First-principles data

MS-PBEl run on FeTe (P6₃/mmc) finished: mean atomic volume = 17.8 Å^3/atom [measured: volume = 17.67 Å³/atom (diffraction)]
TPSSh run on MgHgZnSSe₂ (Cc) finished: mean atomic volume = 25.1 Å^3/atom
GFN1-xTB (tight binding) run on AlAs, uniaxial [110] strain of +3% finished: mean atomic volume = 21.9 Å^3/atom [measured: unstrained AlAs (F-43m): volume = 22.67 Å³/atom (diffraction)]
DFT (r2SCAN) run on Cs2CdO2 (I4/mmm) finished: mean atomic volume = 28.6 Å^3/atom
PET-OMat-S (machine-learned potential) run on MgHg₃Te₄ (Amm2) finished: mean atomic volume = 36.3 Å^3/atom
DFT-LDA run on In3Te4 (R-3m) finished: mean atomic volume = 29.5 Å^3/atom
SevenNet-0 (machine-learned potential) run on CaY₂InO (P4/mmm) finished: mean atomic volume = 21.9 Å^3/atom
DFT (r2SCAN) run on MgHg3S2Te2 (R3m) finished: mean atomic volume = 30.2 Å^3/atom
rVV10 run on Bi₃AlSe₆ (R3m) finished: mean atomic volume = 27.9 Å^3/atom
DFT (PBEsol) run on Mg3Zn2Se5 (I-4m2), +3% uniaxial strain along [110] finished: mean atomic volume = 24.7 Å^3/atom
DFT (r2SCAN) run on Nb₃VCN₂ (Immm) finished: mean atomic volume = 11.5 Å^3/atom
AM05 run on Cd₃PBrI₂ (Pm) finished: mean atomic volume = 35.7 Å^3/atom
optB88-vdW run on In2AlBAs4 (Amm2), at 4 GPa finished: mean atomic volume = 22.4 Å^3/atom
HSE12 run on CaCu5-type SrPt₅ finished: mean atomic volume = 18.5 Å^3/atom [measured: volume = 18.35 Å³/atom (diffraction)]
DFT (r2SCAN) run on CsAuF₆ (R3̄m), ε_biax = -1% in the (0001) plane finished: mean atomic volume = 18.3 Å^3/atom
DFT (PBEsol) run on GaBNP (P3m1), under 2 GPa finished: mean atomic volume = 11.6 Å^3/atom
GAM run on Y3Ru2In (P4/mmm) finished: mean atomic volume = 22.5 Å^3/atom
DFT (r2SCAN) run on Ta₂Mo (P4/mmm) finished: mean atomic volume = 17.1 Å^3/atom
DFT (r2SCAN) run on In3GaAl2As6 (P-4m2) finished: mean atomic volume = 25.5 Å^3/atom
DFT-LDA run on V₂Al (I4/mmm) finished: mean atomic volume = 13.5 Å^3/atom
hybrid DFT (HSE06) run on Li₂ScMnSe₄ (P2/m) finished: mean atomic volume = 19.8 Å^3/atom
PET-MAD-S 1.6 (machine-learned potential) run on HfTiCN (P6̄m2) finished: mean atomic volume = 10.9 Å^3/atom
SevenNet-l3i5 (machine-learned potential) run on Ir₅Co₃ (P4/mmm) finished: mean atomic volume = 13.2 Å^3/atom
hybrid DFT (HSE06) run on HfZrPt2Ga4 (Amm2), at 16 GPa finished: mean atomic volume = 15.4 Å^3/atom
r2SCAN+D4+SOC run on Mg₂HgZn₂Se₅ (I4̄m2), under 1 GPa finished: mean atomic volume = 24.7 Å^3/atom
DFT (PBEsol) run on SnC (P4₂/mnm) finished: mean atomic volume = 16.7 Å^3/atom
HSEsol run on MgGeAs2 (I-42d) finished: mean atomic volume = 24.2 Å^3/atom
DFT (r2SCAN) run on PbTl2Se2O8 (R-3m) finished: mean atomic volume = 16.5 Å^3/atom
DFT (r2SCAN) run on SrPbTe₂ (R3̄m) finished: mean atomic volume = 36.6 Å^3/atom
MACE-MPA-0 (machine-learned potential) run on BaAlGaSe₄ (Ama2) finished: mean atomic volume = 30.0 Å^3/atom
PET-OMAD-S (machine-learned potential) run on Cu₂PtNi (Pmmm) finished: mean atomic volume = 12.1 Å^3/atom
OFR2 run on Mo (Im-3m), +1.6% biaxial strain in the (111) plane finished: mean atomic volume = 15.7 Å^3/atom [measured: unstrained Mo (Im-3m): volume = 15.58 Å³/atom (diffraction)]